Simulation summary

Within PBEsol, the (001) surface of CoNi2Si6 (Immm) (22.6 Å film) is found to have a surface energy of 1.6 J/m².

Within PBEsol, TiRuGe (P4/nmm) is found to have a density of states within about 0.2 eV of the Fermi level of 0.447 states/eV per atom.

A free-standing 2D crystal of HfSTe (P3m1) (1 layer) was studied in LDA (remark: doubtful: it includes the strain energy of another functional's geometry), where its formation energy equals -1.2 eV per atom.

Within RPBE+D3, CrB-type BaPb (Cmcm) is found to have a density of states within about 0.2 eV of the Fermi level of 0.419 states/eV per atom.

vanadium(III) oxychloride (VOCl) (Pmmn) was studied in rev-vdW-DF2, where its density of states within about 0.2 eV of the Fermi level equals 0.788 states/eV per atom, its spin polarisation near the Fermi level equals 100 % and its largest spin moment on one atom equals 1.869 μB. In the lab, it shows an ordered moment of 1.3 μB (for V, 2 K, neutron powder diffraction).

Within PBE, MgCdAl4S8 (F-43m) is found to have an electron effective mass of 0.45 electron masses.

Within vdW-DF-C09, a sheet of WMoSe2Te2 (Cm) (2 layers) is found to have an electron affinity of 3.9 eV.

Si$_5$C$_3$ (P$\bar{4}$3m) was studied in LDA, where its volume equals 12 Å³ per atom.

A (11$\bar{2}$0) slab of sodium yttrium fluoride (NaYF$_4$) (R$\bar{3}$m) (7.7 Å film) was studied in HSEsol, where its calculated smallest direct gap equals 7.997 eV.

A (110) slab of LiSi$_2$N$_3$ (Cmc2$_1$) (9.2 Å film) was studied in revTPSS, where its ionization energy equals 5.4 eV.

CdInGaSe$_4$ (I$\bar{4}$) was studied in LDA, where its hole mass (harmonic mean over directions) equals 0.214 m_e.

A (110) slab of β-mercury sulfide (6.2 Å film) was studied in HSE06, where its calculated smallest direct gap equals 1.762 eV. Measurements on HgS (F-43m) find an optical gap of 0.54 eV (film, absorption edge from transmission and reflection).